DFT results

crystal  space group  system  method  result  experimental value
CrNiP2  P-3m1, #164  -  TPSS  DOS near E_F (about ±0.2 eV) 0.501 states/eV per atom; average Fermi velocity 2.865 10⁵ m/s  -
CsCl-type AuZn  -  at 5 GPa  r2SCAN  DOS near E_F (about ±0.2 eV) 0.221 states/eV per atom; average Fermi velocity 15.96 10⁵ m/s  -
CdInLi2  Fm-3m, #225  at 2 GPa  WC  DOS near E_F (about ±0.2 eV) 0.268 states/eV per atom  -
Au2Mn  I4/mmm, #139  +3% biaxial strain in the (001) plane  PBE  DOS near E_F (about ±0.2 eV) 0.332 states/eV per atom; average Fermi velocity 7.947 10⁵ m/s; spin polarization around the Fermi energy -6.72 %; largest local spin magnetic moment μ_spin 4.307 μB  unstrained Au2Mn (I4/mmm): ordered moment 3.5 μB (for Mn)
Ni2Pd  Immm, #71  -  PBEsol  DOS near E_F (about ±0.2 eV) 1.626 states/eV per atom; average Fermi velocity 2.471 10⁵ m/s; spin polarization around the Fermi energy -80.62 %; largest local spin magnetic moment μ_spin 0.705 μB  -
FePt  R-3m, #166  -  PBE  DOS near E_F (about ±0.2 eV) 0.832 states/eV per atom; average Fermi velocity 4.123 10⁵ m/s; spin polarization around the Fermi energy -56.04 %; largest local spin magnetic moment μ_spin 2.894 μB  FePt (P4/mmm): ordered moment 2.8 μB (for Fe)
C2MoSi  P-4m2, #115  +3% biaxial strain in the (001) plane  PBE  DOS near E_F (about ±0.2 eV) 0.664 states/eV per atom; average Fermi velocity 3.903 10⁵ m/s; mean biaxial stress (tension positive) 7.686 GPa  -
Sc2YN3  I4/mmm  -  LDA  DOS near E_F (about ±0.2 eV) 0.028 states/eV per atom  -
MoNi  Pm-3m, #221  -  PW91  DOS near E_F (about ±0.2 eV) 1.605 states/eV per atom; average Fermi velocity 3.263 10⁵ m/s  -
Ag3Pt  Cmmm, #65  -  PW91  DOS near E_F (about ±0.2 eV) 0.322 states/eV per atom; average Fermi velocity 10.01 10⁵ m/s  -
Ga2PSb  P3m1  -2% biaxial strain in the (0001) plane  BLYP  DOS near E_F (about ±0.2 eV) 0.062 states/eV per atom; E(ε) − E(0) 7.751 meV per atom; mean biaxial stress (tension positive) -2.362 GPa  -
Co3FeMnPd3  Pmmm, #47  on the lattice of MnFeCo3Ni3  PBE  DOS near E_F (about ±0.2 eV) 1.097 states/eV per atom; spin polarization around the Fermi energy 22.88 %; largest local spin magnetic moment μ_spin 2.729 μB  -
IrNiRu2  Pmm2, #25  +0.5% uniaxial strain along [100]  WC  DOS near E_F (about ±0.2 eV) 1.178 states/eV per atom; average Fermi velocity 3.132 10⁵ m/s  -
Au5Sb  R32, #155  -1.6% biaxial strain in the (0001) plane  PBEsol  DOS near E_F (about ±0.2 eV) 0.360 states/eV per atom; mean biaxial stress (tension positive) -1.615 GPa  -
N2NbTa  P-6m2, #187  -  WC  DOS near E_F (about ±0.2 eV) 0.534 states/eV per atom  -
Al4Ni3  C2/m, #12  +2% uniaxial strain along [010], other dimensions held  PBEsol  DOS near E_F (about ±0.2 eV) 0.505 states/eV per atom; E(ε) − E(0) 2.748 meV per atom; uniaxial stress σ (positive in tension) 3.218 GPa  -
CuGaO2  P3m1  -  PBEsol  DOS near E_F (about ±0.2 eV) 0.412 states/eV per atom; average Fermi velocity 1.353 10⁵ m/s; spin polarization around the Fermi energy -15.70 %; largest local spin magnetic moment μ_spin 0.090 μB  -
HfSi4V  Amm2, #38  at 20 GPa  PBEsol  DOS near E_F (about ±0.2 eV) 0.509 states/eV per atom  -
CuMoN2  P63/mmc, #194  -  WC  DOS near E_F (about ±0.2 eV) 0.941 states/eV per atom; largest local spin magnetic moment μ_spin 0.000 μB  -
AgBiIn  Imm2, #44  -2% uniaxial strain along [010]  r2SCAN+rVV10  DOS near E_F (about ±0.2 eV) 0.426 states/eV per atom; average Fermi velocity 9.659 10⁵ m/s  -
Cu2Mg Laves phase  -  -  PBE  DOS near E_F (about ±0.2 eV) 0.416 states/eV per atom  -
PtSn4  Ccce  +0.75% biaxial strain in the (001) plane  AM05  DOS near E_F (about ±0.2 eV) 0.324 states/eV per atom; E(ε) − E(0) 0.899 meV per atom; mean biaxial stress (tension positive) 0.921 GPa  -
Al3Pt2  R-3m  -  LDA  DOS near E_F (about ±0.2 eV) 0.462 states/eV per atom  -
Ti2SiTe6  C2/m  +2% biaxial strain in the (001) plane, other dimensions held  rev-vdW-DF2  DOS near E_F (about ±0.2 eV) 0.425 states/eV per atom; mean biaxial stress (tension positive) 1.992 GPa  -